Simulation summary

- orthorhombic CdZn$_4$Te$_5$ in Imm2, no. 44: DFT (r2SCAN) average electron effective mass 0.11 m_0
- rhombohedral CuGeSbTe in R3m, no. 160: DFT (PBEsol) mean density of states in a window of roughly ±0.2 eV centred on E$_F$ 0.205 states/eV per atom, Fermi velocity averaged over the Fermi surface 5.254 10⁵ m/s, Voigt–Reuss–Hill shear modulus 21.58 GPa, Hill Young's modulus E$_H$ 57.60 GPa, elastic stiffness coefficient c$_{11}$ 87.51 GPa, elastic stiffness coefficient c$_{12}$ 49.42 GPa
- cubic LiScAuTl in F$\bar{4}$3m, no. 216: DFT (PBEsol) V/N 18.0 A^3/atom
- triclinic CsVOBr$_3$Cl in P1, no. 1: DD-PBE0+SOC theoretical electronic band gap 2.88 eV
- rhombohedral NaTiPoTe in R$\bar{3}$m, no. 166: DFT (PBEsol) V/N 26.8 A^3/atom
- orthorhombic TaW$_3$ in Immm, no. 71, biaxially strained by +1% in the (001) plane: DFT (r2SCAN) longest Ta–X distance (X = first-shell neighbor) 2.794 angstrom, perpendicular strain ε$_⊥$ along the (001) normal -0.900 %
- orthorhombic GaBiS$_4$ in Cmmm, no. 65: hybrid DFT (HSE06) mean density of states in a window of roughly ±0.2 eV centred on E$_F$ 0.159 states/eV per atom
- wurtzite zinc telluride in P6$_3$mc, no. 186, +0.75% uniaxial deformation along [11$\bar{2}$0]: Stillinger-Weber (force field) V/N 28.5 A^3/atom [experimental value: unstrained ZnTe (P63mc): volume 27.59 Å³/atom (diffraction)]
- L21 ScCu$_2$In, biaxially strained by +2% in the (001) plane: hybrid DFT (HSE06) (remark: without LO-TO splitting) ω$_{max}$(Γ) 236 cm^-1
- MnGaSi in I4/mmm, +1% biaxial strain in the (001) plane: SevenNet-0 (machine-learned potential) V/N 13.7 A^3/atom
- ZnAs2 in I4122: r2SCAN+rVV10 V/N 21.1 A^3/atom [experimental value: ZnAs2 (P21/c): volume 23.29 Å³/atom (diffraction)]
- orthorhombic Hg$_4$Br$_5$ClI$_2$ in Fmm2, no. 42: GW (G₀W₀@r2SCAN) theoretical electronic band gap 2.49 eV
- orthorhombic Ca$_2$MnO$_3$ in Immm, no. 71: hybrid DFT (HSE06) theoretical electronic band gap 4.20 eV
- rhombohedral Cs$_3$TlF$_4$ in R3m, no. 160, biaxially strained by +2% in the (0001) plane: DFT (PBEsol) wavenumber of the lowest-lying optical phonon at the Brillouin zone centre (negative if imaginary) 35.28 cm^-1
- tetragonal MgSc$_3$Mn$_2$ in P4/mmm, no. 123, lattice parameters set to MgSc$_3$Ru$_2$ values: PBEsol+SOC theoretical electronic band gap 0.00 eV
- monoclinic silicon phosphide in C2/m, no. 12, +1.5% uniaxial deformation along [010]: LMBJ theoretical electronic band gap 1.30 eV [experimental value: unstrained SiP (Cmc21): band gap 1.71 eV]